Calculated properties

According to r2SCAN+D3(BJ), C18H18Cl2N2O2 in P-1 (-1% biaxial strain in the (010) plane) has a hole mass (harmonic mean over directions) of 3.029 m_e, an energy relative to the unstrained cell of 0.117 meV/atom and a mean in-plane stress, positive in tension of -0.210 GPa. At the DFT (PBEsol) level, CrTi₃CN in Amm2 shows an energy of formation of -0.94 eV per atom. At the DFT (r2SCAN) level, NaTi2O4 in Fd-3m shows an energy of formation of -3.04 eV per atom. Measurements on Be2KBO3F2 (R32) find an optical gap of 9.7 eV (7 K, lowest). At the DFT (r2SCAN) level, Be₂KBO₃F₂ in R3̄c shows a calculated smallest direct gap of 6.975 eV.